compound; space group; case; theory; remark; vacuum work function [eV]; experiment
carbon; R-3m; nanosheet, 2 layers thick; rev-vdW-DF2; doubtful; 4.43; C (graphene monolayer on H-terminated SiC, P63/mmc): work function = 4.79 eV (monolayer, film, frequency-modulated Kelvin probe force microscopy)
As4P3I3; Cm; nanosheet, 1L; PBE+D3(BJ); doubtful; 4.86; -
WTa; -; (010)-cut slab, parent-cubic {110} orientation, thickness of about 9 Å, with replacement of the outermost tantalum by titanium; DFT-PBEsol; -; 4.66; -
Be2CaGe2; P4/nmm; (1 0 0)-oriented surface, d_slab = 8.1 Å; DFT-PBE; -; 4.01; -
Ta2Se; P4/nmm; (1 0 0)-oriented surface, d_slab = 5.0 Å; DFT-PBEsol; -; 3.90; -
PdPtGeSi; P21/m; (0 1 0)-oriented surface, d_slab = 5.4 Å; DFT-PBEsol; -; 4.69; -
dizirconium silicide; I4/mcm; (1 0 1)-oriented surface, d_slab = 4.1 Å; DFT-PBE; -; 3.44; -
ZrNbN2; P-6m2; (11-20)-oriented surface, d_slab = 9.1 Å; DFT-PBEsol; -; 3.84; -
Hf4CN; Cmmm; (0 1 0)-oriented surface, d_slab = 7.5 Å; DFT-PBEsol; -; 3.47; -
TaVH; Cm; (010) surface, 8.1 Å film; DFT-PBE; -; 3.11; -
Th3Si2; P4/mbm; (1 0 1)-oriented surface, d_slab = 7.3 Å; r²SCAN+SOC; -; 3.20; -
TiSSe; P63mc; nanosheet, 2 layers thick; DFT (LDA); -; 5.73; -
titanium disilicide; -; (001)-cut slab, ~8 Å thick, outermost Ti replaced by Zr; DFT-PBE; -; 3.41; -
Ti; Fm-3m; (111) surface, 4.7 Å film; vdW-DF-cx; -; 4.40; Ti (P63/mmc): work function = 4.45 eV (photoelectric)
Hf2SiSn; P21/m; (0 1 0)-oriented surface, d_slab = 7.8 Å; DFT-PBE; -; 3.84; -
WSiGe; Cmmm; (0 1 0)-oriented surface, d_slab = 11.9 Å; DFT-PBE; -; 4.43; -